When GeSiO4 in F-43m (at 1.5 GPa) is calculated with B3LYP, the computed energy gap is 6.55 eV.
We ran PET-MAD-S 1.6 (machine-learned potential) on tetragonal PdMg in #123 (remark: doubtful: it relaxed to a cell whose proportions differ from the given one's by over 8%) and found that its compression modulus is 92 GPa.
We ran PET-OMAD-S (machine-learned potential) on cubic Li8S3O in #221 (ε_biax = +2.25% in the (001) plane) and found that its mean atomic volume is 13.6 Å³ per atom.
We ran optB88-vdW on hexagonal SnHgS2 in #187 (remark: doubtful: so small a gap may close between the k-points) and found that its computed energy gap is 0.05 eV.
We ran LDA on rhombohedral Al2SeS in #160 and found that its ΔH_f is -0.85 eV/atom.
We ran PBE on LiBiO2 in R-3m and found that its density is 7.471 g/cm^3, its avg. NN distance r_NN is 2.388 Å, its a-axis lattice constant is 3.468 Å, its c lattice constant is 15.87 Å and its average of the 6 shortest interatomic distances from the Li site is 2.376 Å.
We ran PBEsol+D3(BJ) on CuPt-ordered In2PAs in R3m and found that its mean atomic volume is 26.0 Å³ per atom.
We ran LDA on Pb2TiSnO6 in Pmm2 (-1.5% biaxial strain in the (001) plane) and found that its mean atomic volume is 12.8 Å³ per atom.
When NaInO2 in R-3m (+2% uniaxial strain along [11-20]) is calculated with PBE0@PBE, the computed smallest direct gap is 4.200 eV. Experimentally, unstrained NaInO2 (rhombohedral delafossite, R-3m) has a band gap of 3.9 eV (powder, diffuse reflectance spectroscopy).
We ran MACE-MPA-0 (machine-learned potential) on tetragonal Sn2HfZrO6 in #123 (remark: without LO-TO splitting) and found that its top zone-centre optical mode is 745 cm^-1.
We ran PBEsol on alpha-B (ε_[1-100] = -3%, uniaxial) and found that its computed energy gap is 1.11 eV. As measured, unstrained B (β, R-3m) has a band gap of 1.5 eV (300 K).
We ran MACE-MPA-0 (machine-learned potential) on monoclinic MgCd3Zn4O8 in #8 and found that its mean atomic volume is 13.9 Å³ per atom.
We ran r2SCAN on cubic PtGa in #198 and found that its mean atomic volume is 14.9 Å³ per atom.
When TiSiO4 in F-43m (on the lattice of ZrSiO4) is calculated with HSE06, the computed energy gap is 5.04 eV.
When YLi2B2C in I4/mmm is calculated with PET-OMat-S (machine-learned potential), the C44 is 26.07 GPa and the ν_H is 0.295.
When zircon-type CeVO4 (ε_biax = -1.6% in the (100) plane) is calculated with PBE, the mean atomic volume is 14.3 Å³ per atom. In the lab, unstrained CeVO4 (I41/amd) shows a volume of 14.62 Å³/atom (diffraction).
When Al4PAs3 in P-43m (-1% uniaxial strain along [001]) is calculated with r2SCAN, the mean atomic volume is 22.2 Å³ per atom.
We ran vdW-DF-cx on a sheet of VMoSe4 and found that its net magnetic moment μ is 0.12 Bohr magnetons per atom.
When monoclinic Hf4ZrW3C8 in #8 is calculated with SevenNet-0 (machine-learned potential), the compression modulus is 270 GPa.
We ran MACE-MPA-0 (machine-learned potential) on orthorhombic BaPbTi2O6 in #25 (ε_biax = +3% in the (100) plane) and found that its mean atomic volume is 14.6 Å³ per atom.
When tetragonal CoRu3Ni2Si3 in #119 is calculated with PBEsol, the ΔH_f is 0.01 eV/atom.
When TlSe-type TlInTe2 (ε_biax = -1% in the (110) plane) is calculated with LDA, the mean atomic volume is 29.8 Å³ per atom. In the lab, unstrained TlInTe2 (I4/mcm) shows a volume of 32.38 Å³/atom (diffraction).
When rhombohedral GaAlAsSb in #160 (in the GaAlPSb lattice) is calculated with GW (G0W0@PBE), the computed smallest direct gap is 1.249 eV.
When In4O4SSe in Pmmm (+2% biaxial strain in the (001) plane, other dimensions held) is calculated with PBEsol (remark: doubtful), the DOS near E_F (about ±0.2 eV) is 0.035 states/eV per atom.
When monoclinic BaSrGa8 in #12 (ε_[100] = -2%, uniaxial) is calculated with PBE, the longest Ba bond length in the first coordination shell is 3.548 Å and the mean transverse normal strain is 0.589 %.
When GeSi2O6 in C2 is calculated with RPBE, the mean atomic volume is 13.5 Å³ per atom.
When LiNbO2S in Cc (+0.75% biaxial strain in the (001) plane) is calculated with PBEsol, the longest Nb bond length in the first coordination shell is 2.179 Å and the strain component in the direction normal to (001) is -0.713 %.
We ran optB88-vdW on hexagonal WMoO4 in #187 (ε_biax = -3% in the (0001) plane) and found that its hole effective mass (harmonic mean over directions) is 0.543 m0, its E_strained − E_unstrained is 46.21 meV/atom and its average of the two in-plane principal stresses (tension taken as positive) is -22.73 GPa.
When trigonal CoRh in #156 (in the CoFe lattice) is calculated with LDA (remark: doubtful), the net magnetic moment μ is 0.26 Bohr magnetons per atom.
We ran r2SCAN on Ba2NaRuO6 in Fm-3m and found that its ΔH_f is -2.03 eV/atom.
When orthorhombic YNbCoAu in #38 (ε_[001] = +1.5%, uniaxial) is calculated with r2SCAN, the mean atomic volume is 18.9 Å³ per atom.
We ran LDA on tetragonal ScInN2 in #123 (remark: without LO-TO splitting) and found that its top zone-centre optical mode is 524 cm^-1.